Q: What does PBEsol give for PdSe₂ (space group Pa3̄, #205)?
A: The mean atomic volume is 19.4 A^3/atom.
Experiment gives PdSe2 (Pbca) a volume of 21.20 Å³/atom (diffraction).

Task: estimate the MS2 result for cubic perovskite BaFeO₃.
Answer: mean atomic volume 12.0 A^3/atom
In experiments on BaFeO3 (R3m), the volume is 13.08 Å³/atom (293 K, diffraction).

Task: estimate the r²SCAN result for HgPb2Sn (space group Cm) (at 1.5 GPa).
Answer: mean atomic volume 27.8 A^3/atom

Q: What does PET-OMat-S (machine-learned potential) give for RbCa₄AsO₃ (space group P6̄m2, #187) (-0.8% uniaxial strain along [0001])?
A: The mean atomic volume is 24.9 A^3/atom.

Task: estimate the PBE result for hexagonal CrTe (remark: not the ground state).
Answer: mean atomic volume 22.0 A^3/atom
Experiment gives CrTe (P63/mmc) a volume of 21.31 Å³/atom (diffraction).

Task: estimate the PBE result for ordered Ge₀.₁₂₅Si₀.₈₇₅ (space group Amm2, #38).
Answer: mean atomic volume 20.8 A^3/atom

Task: estimate the r²SCAN result for GeSi₂ (space group I4̄m2, #119).
Answer: mean atomic volume 20.9 A^3/atom

Task: estimate the PBE+U result for SrCaTi2O6 (space group I-42m).
Answer: mean atomic volume 12.0 A^3/atom